Calculated properties

| Formula | Space group | Case | Method | Remark | Result | experiment |
|---|---|---|---|---|---|---|
| Co3 Ni1 Si4 | #4 | (001) slab, 8.9 Å film | DFT (r2SCAN) | - | density of states within about 0.2 eV of the Fermi energy 0.477 states/eV per atom | - |
| GeSi3H | - | sheet | HSE06@PBE | - | ionization energy 4.74 eV | - |
| MoN | P63/mmc | V substituting for Mo (site 2 of 2), 1 in 16 | DFT (LDA) | - | lattice constant a 2.816 Å; length of lattice vector c 11.20 Å; average bond length at the dopant site (6 nearest neighbors) 2.138 Å; relative variation of the volume per atom -0.813 % | - |
| Cu3 Ni2 | #12 | (100) slab, 3.6 Å film | DFT (LDA) | doubtful: it includes the strain energy of another functional's geometry | γ$_{surf}$ 2.85 J/m^2 | - |
| Pb5 S1 Se2 Te2 | #160 | (11-20) slab, 4.4 Å film | DFT (PBEsol) | - | ionization energy 4.79 eV | - |
| ordered Mg$_{0.5}$Zn$_{0.5}$O | #166 | nitrogen on the oxygen site (next to 3 Mg and 3 Zn), 1 in 16 | DFT (PBE) | - | lattice constant a 3.038 Å; length of lattice vector c 29.82 Å; average bond length at the dopant site (6 nearest neighbors) 2.136 Å; relative variation of the volume per atom 0.389 % | - |
| ReTcO6 | P4/mmm | neutral Tc vacancy, 32-atom cell | DFT (PBEsol) | - | mean outward relaxation of the nearest neighbours around the defect 0.069 Å; max. displacement of host atoms 0.124 Å | - |
| Au1 Bi3 Cu2 | #164 | - | DFT (PBE) | - | density of states within about 0.4 eV of the Fermi energy 0.462 states/eV per atom | - |
| Ag1 Co3 | #59 | - | LDA (VWN) | - | density of states within about 0.2 eV of the Fermi energy 1.185 states/eV per atom; spin polarization P close to the Fermi level -73.80 %; max. atomic spin moment m$_{s}$ 1.692 Bohr magnetons | - |
| PbSnO3 | Cmcm | (110) surface, 6.2 Å film | DFT (r2SCAN) | - | calculated electronic band gap 2.16 eV | bulk PbSnO3 (Fd-3m): band gap = 2.8 eV (powder, UV-vis diffuse reflectance) |
| S4 Sb1 V1 | #10 | two-dimensional crystal, 2 layers | DFT (LDA) | doubtful | workfunction 5.74 eV | - |
| Co3S4 | I41/amd | - | DFT (r2SCAN) | - | density of states within about 0.4 eV of the Fermi energy 0.599 states/eV per atom | - |
| Bi1 Ge1 Sb1 Te4 | #160 | - | r2SCAN+rVV10 | doubtful: it includes the strain energy of another functional's geometry | enthalpy of formation -0.12 eV per atom | - |
| MnFe2Ni9 | P-3m1 | (0001) surface, 6.1 Å film | DFT (PBEsol) | - | workfunction 5.17 eV | - |
| Hg1 O8 S1 Se1 Zn1 | #6 | - | SevenNet-l3i5 (machine-learned potential) | doubtful: the cell and its end members may not have kept one structure | formation energy referenced to the Pm phases of HgZnSe$_{2}$O$_{8}$ and HgZnS$_{2}$O$_{8}$ -4.504 meV/atom | - |
| Cd8Zn4Se5S3Te4 | P1 | - | DFT (PBEsol) | - | electron effective mass 0.08 m₀ | - |
| Re1 Ru3 | #194 | (0001) slab, 8.6 Å film | DFT (PBEsol) | - | density of states within about 0.2 eV of the Fermi energy 1.197 states/eV per atom | - |
| rock-salt RbCl | - | (001) slab, 16.4 Å film | DFT (PBEsol) | - | ionization energy 6.05 eV | - |
| Mo | Im-3m | (111) surface, 4.6 Å film | DFT (PBE) | doubtful | density of states within about 0.2 eV of the Fermi energy 0.684 states/eV per atom | - |
| Cd2 P1 S6 Sb1 | #8 | - | PET-MAD-S 1.6+D3(BJ) (machine-learned potential) | without LO-TO splitting | highest-frequency Γ mode without LO–TO splitting 527 cm^-1 | - |
| Mg5 O6 Zn1 | #65 | (010) slab, 6.3 Å film | DFT (PBEsol) | - | ionization energy 4.41 eV | - |
| Hf1 O2 | #61 | (001) slab, 5.1 Å film | optB88-vdW | - | CBM depth below vacuum 4.43 eV | Hf1 O2 (phase not stated): electron affinity = 2.7 eV |
| C1 Ta1 Ti1 | #156 | (11-20) slab, 7.6 Å film | PET-OMat-S (machine-learned potential) | - | γ$_{surf}$ 2.84 J/m^2 | - |
| Al1 Ga1 In1 P3 | #8 | (010) slab, 7.9 Å film | DFT (PBE) | - | CBM depth below vacuum 4.11 eV | - |